Compound, Space group, Functional, Volume [Å³/atom], experimental value
orthorhombic VO2, "Pnma, #62", GGA-PBE, 9, VO2 (P21/c): volume = 9.79 Å³/atom (diffraction)